Computed values

## V-Mn-In compound VMnIn2 (F-43m)
MACE-MPA-0 (machine-learned potential) results
remark: doubtful: the cell is unstable against strain in DFT
elastic stiffness c11: 68.21 GPa
elastic stiffness c12: 85.68 GPa
elastic stiffness c44: -49.25 GPa

## rubidium platinum sulfide Rb2PtS2 (Immm)
r²SCAN results
average volume per atom: 26.4 Å³/atom
measured: volume = 26.33 Å³/atom (diffraction)

## Hf-Ni-Ga compound HfNi6Ga (P4/mmm)
LDA results
ΔH_f: -0.48 eV per atom

## PbGe3Si8 (P3m1)
PET-OMAD-S (machine-learned potential) results
elastic stiffness c44: 33.43 GPa
ν_VRH: 0.275
polycrystalline longitudinal elastic wave velocity v_l: 5.526 km s⁻¹
polycrystalline shear wave velocity: 3.079 km s⁻¹
Θ_D (elastic): 364.4 K

## TiSi2C3 (P3m1)
RS-DDH results
computed E_g (direct): 1.811 eV

## wurtzite GaN (P63mc)
HSE results
computed bandgap: 3.19 eV
measured: band gap = 3.4 eV (wurtzite, at Γ)

## zirconium vanadium boride ZrVB4 (Immm)
PBEsol+DMFT results
largest long-lived d-shell local moment in the paramagnetic state: 0.278 μ_B
largest instantaneous d-shell magnetic moment: 1.810 μ_B
quasiparticle mass renormalisation: 1.240

## rubidium tribromide (P-1)
optB86b-vdW results
remark: doubtful: it includes the strain energy of another functional's geometry
ΔH_f: -1.20 eV per atom
measured: RbBr3 (Pnma): formation enthalpy = -100 kcal/mol, or -1.084 eV/atom (298 K)

## ordered In0.75Ga0.25Se0.5S0.5 (R3m)
DD-RSH-CAM+SOC results
computed bandgap: 1.76 eV

## Ag3Tl3TeSe5 (Cm)
r²SCAN results
average DOS within approximately ±0.4 eV of the Fermi level: 0.520 states/eV per atom
ω_max(Γ) of the simulation cell: 142.2 cm⁻¹
enthalpy of mixing ΔH_mix from the R-3m end members AgTlSe2 and AgTlTe2: 4.007 meV atom⁻¹

## Ir-Al compound IrAl (Pm)
r²SCAN results
electron-phonon mass enhancement parameter λ: 0.374
electronic MFP λ_e (T = 300 K): 6.704 nm

## ordered Mg0.25Cd0.5Zn0.25Se (Pmm2)
r²SCAN results
effective mass of electrons: 0.14 m₀

## ordered Mg0.5Hg0.5S (P-4m2), uniaxial [100] strain of -2%
r²SCAN results
lowest zone-centre optic mode frequency (negative when imaginary): 48.77 cm⁻¹

## BePb3S4 (C2/m)
r²SCAN results
incompressibility: 29 GPa

## LiBrF6 (R-3m)
rMS-RPBEl results
remark: doubtful
effective mass of electrons: 4.50 m₀

## hafnium digermanide (Fddd), using the TiGe2 cell parameters
GAM results
average DOS within approximately ±0.2 eV of the Fermi level: 0.276 states/eV per atom

## Zn-Al compound Zn3Al (C2/m), biaxial ε_∥ = -1%, (010) plane
HSE results
lowest zone-centre optic mode frequency (negative when imaginary): 78.73 cm⁻¹

## V-Cr compound VCr3 (Fm-3m)
r²SCAN results
ΔH_f: 0.14 eV per atom

## Hf3CO2 (Immm), biaxial ε_∥ = +2%, (001) plane
r²SCAN results
lattice constant a: 3.243 angstrom
lattice parameter b: 4.592 angstrom
calculated density: 13.08 g/cm³
average nearest-neighbor distance: 2.251 angstrom
minimum distance from O to its nearest neighbors: 2.308 angstrom
strain along the (001) plane normal: -2.648 %

## calcium zirconium antimonide CaZrSb (P4/nmm)
PET-OMAD-S (machine-learned potential) results
elastic stiffness c44: 29.57 GPa
ν_VRH: 0.289
polycrystalline longitudinal elastic wave velocity v_l: 4.180 km s⁻¹
polycrystalline shear wave velocity: 2.278 km s⁻¹
Θ_D (elastic): 256.3 K

## TiSnGe2O8 (Imm2)
GGA-PBEsol results
lowest zone-centre optic mode frequency (negative when imaginary): 74.19 cm⁻¹
ε_∞ (isotropic average): 5.303
isotropically averaged refractive index n(λ → ∞): 2.303

## zinc-blende boron monoarsenide
PET-OMat-S (machine-learned potential) results
remark: without LO-TO splitting
maximum zone-center phonon frequency (no LO-TO splitting): 686 cm⁻¹
measured: highest zone-centre phonon = 697.7 cm⁻¹ (zinc blende, single crystal, Raman spectroscopy)

## ordered In0.5Ga0.5As0.5Sb0.5 (P-4m2)
PET-OMat-S (machine-learned potential) results
remark: without LO-TO splitting
maximum zone-center phonon frequency (no LO-TO splitting): 222 cm⁻¹

## cesium tantalum fluoride CsTaF3 (Pm-3m)
PBEsol+D3(BJ)-ATM results
ΔH_f: -1.86 eV per atom